DFT results

We ran DFT-PBEsol on a neutral Fᵢ center in Si₂CGe (space group P3m1) (36-atom cell) and found that its max. displacement of host atoms is 0.091 Å.
When a 2D sheet of BAs (space group P-6m2) (1 layer) is calculated with rev-vdW-DF2, the cleaving energy is 0.28 J/m².
We ran HSE06@PBE on ordered Ba₀.₅Ca₀.₅ZrO₃ (space group P4/mmm) and found that its theoretical energy band gap is 5.07 eV.
When the (0001) facet of Mg-Au compound Mg₃Au (space group P6₃/mmc) (4.2 Å film) is calculated with DFT-PBEsol, the work function is 3.03 eV.
We ran DFT-PBE on L12 Zn₃Mn (space group Pm-3m) (remark: not the ground state) and found that its mean density of states in a window of roughly ±0.2 eV centred on EF is 0.576 states/eV per atom, its ⟨vF⟩ is 4.959 10⁵ m/s, its spin polarization P close to the Fermi level is -30.26 % and its largest single-site spin moment (m_max) is 2.897 μ_B. Experiment gives Zn3Mn (α) an ordered moment of 2.5 μB (for Mn, neutron diffraction).
When a neutral Se(W) center in VWS₂Se₂ (space group P3m1) (24-atom cell) is calculated with vdW-DF-cx, the mean density of states in a window of roughly ±0.4 eV centred on EF is 0.500 states/eV per atom, the spin polarization P close to the Fermi level is -10.08 %, the net spin magnetisation per cell is 2.583 μ_B and the largest single-site spin moment (m_max) is 0.624 μ_B.
We ran vdW-DF-cx on a SnPbSSe(11-20) slab (space group R3m) (6.3 Å film) and found that its ionization potential is 4.34 eV.
We ran rigid-ion Morse (force field) on ordered Sn₀.₂₅Si₀.₂₅Ge₀.₅O₂ (space group P2/m) and found that its Voigt–Reuss–Hill shear modulus is 133.9 GPa, its Young's modulus (Voigt–Reuss–Hill average) is 344.9 GPa, its highest Γ-point phonon frequency of the simulation cell is 956.8 cm^-1 and its mixing energy relative to SnSi₃O₈ and SnGe₃O₈ in the P2/m structure is 6.584 meV per atom.
We ran DFT-PBEsol on a GeSc₂SeTe₃(010) slab (space group Imm2) (8.6 Å film) and found that its ionization potential is 4.27 eV.
We ran PET-OMAD-S (machine-learned potential) on vacancy-ordered double perovskite Cs2TeBr6 (space group Fm-3m) and found that its mean atomic volume is 35.8 Å³ per atom. Measurements on Cs2TeBr6 (Fm-3m) find a volume of 35.71 Å³/atom (diffraction).
We ran HSE06@PBE on a 2D sheet of HfSSe (space group P3m1) (5 layers) and found that its theoretical direct gap Eg,dir is 2.494 eV.
When an ordered LiTa₀.₅Nb₀.₅O₃(11-20) slab (space group R-3) (7.8 Å film) is calculated with DFT-PBE, the ionization potential is 6.92 eV.